cubic beryllium monoxide (Fm-3m, #225) / r2SCAN / calculated electronic band gap: 9.49 eV; vs experimental value: BeO (P63mc): band gap = 10.6 eV
monoclinic BeGeW2Te6 (Cm, #8) / r2SCAN+rVV10 / average volume per atom: 25.8 Å^3/atom
hexagonal Nb4Fe2Ge (P6/mmm, #191) / PBEsol / compression modulus: 204 GPa
tetragonal La2ZnO2 (I4/mmm, #139) / r2SCAN / net spin moment: 0.00 Bohr magnetons per atom
Sr3Nb4O12 (Im-3) / r2SCAN / mass per unit volume: 5.37 g/cc / E_hull (compound itself excluded from the hull): 2 meV atom⁻¹ / cohesive energy per atom: 6.56 eV atom⁻¹ / density of states at the Fermi level: 0.20 per eV per atom
orthorhombic BiGe4Te5 (Immm, #71) / r2SCAN+rVV10 / formation energy: 0.00 eV atom⁻¹
tetragonal RuWO4N (P4_2/ncm, #138) / r2SCAN+rVV10 / mass per unit volume: 7.79 g/cc / E_hull (compound itself excluded from the hull): 5 meV atom⁻¹ / cohesive energy per atom: 6.07 eV atom⁻¹
tetragonal Li2Al3AsS4 (I-4m2, #119) / r2SCAN / shear modulus: 28 GPa / Young's modulus: 72 GPa
orthorhombic Mg2VO3 (Ibam, #72) / r2SCAN+U / highest magnetic moment on any atom: 2.17 μB / magnetic polarization J: 0.00 T / energy gain of the FM state over the most stable alternative spin configuration: -212 meV per magnetic atom
CaV4CoInSi (Pmma) / r2SCAN / net spin moment: 0.00 Bohr magnetons per atom
SbSe3 (R-3) / r2SCAN+rVV10 / net spin moment: 0.00 Bohr magnetons per atom
orthorhombic W2MnB4 (Immm, #71) / PBEsol / net spin moment: 0.25 Bohr magnetons per atom
orthorhombic CsTaS3 (Cmc2_1, #36) / G0W0 with spin-orbit coupling / calculated electronic band gap: 1.68 eV
orthorhombic scandium sesquitelluride (Pbcn, #60), no spin / r2SCAN+rVV10 / average volume per atom: 29.5 Å^3/atom; vs experimental value: Sc2Te3 (Fddd): volume = 29.41 Å³/atom (298 K, diffraction)
tetragonal Mn3Ni (P4/mmm, #123) / r2SCAN (remark: the magnetic order is undecided) / net spin moment: 1.19 Bohr magnetons per atom
Mo5P3 (Pnma) / r2SCAN+rVV10 / formation energy: -0.42 eV atom⁻¹
K7Ti7SbTe13 (R3), double counting: fixed, bands: r2scan, kelvin: 600 / r2SCAN+DMFT at 600 K with a fixed double counting, paramagnetic / E_g (DMFT, paramagnetic): 0.0 eV / DMFT long-time local moment along one axis in the paramagnetic state, maximum over sites: 0.86 μB / largest instantaneous local magnetic moment along one axis from DMFT: 1.60 μB
orthorhombic Gd2CrNiSi4 (Pmmn, #59) / r2SCAN / mass per unit volume: 6.51 g/cc / E_hull (compound itself excluded from the hull): 1 meV atom⁻¹ / cohesive energy per atom: 5.07 eV atom⁻¹ / density of states at the Fermi level: 0.28 per eV per atom
monoclinic Ti5NiN (C2/m, #12) / r2SCAN (remark: the magnetic order is undecided) / net spin moment: 0.12 Bohr magnetons per atom
V6InSn (Pmma), (011) surface / r2SCAN / surface energy σ: 1.61 J m⁻²
triclinic SnGe5Si (P-1, #2) / r2SCAN / average volume per atom: 23.9 Å^3/atom
Hg2Zn3Te5 (C2) / r2SCAN+rVV10 / average volume per atom: 30.5 Å^3/atom
orthorhombic La8Fe4Ti4GeAsP2N12 (Pmm2, #25) / r2SCAN / calculated electronic band gap: 0.00 eV
tetragonal V8WGe (121) surface (I4_1/a, #88) / r2SCAN / vacuum work function: 4.32 eV